ZrGa2 (Cmmm): calculated and measured properties

Volume. Calculations give 18.07 Å³/atom with PET-OMat-S (machine-learned potential), 18.01 Å³/atom with DFT (PBE), 17.52 Å³/atom with r2SCAN+rVV10, 18.01 Å³/atom with MACE-MPA-0 (machine-learned potential), 17.71 Å³/atom with DFT (r2SCAN) and 17.32 Å³/atom with DFT (PBEsol). Measurements give 17.69 Å³/atom (diffraction).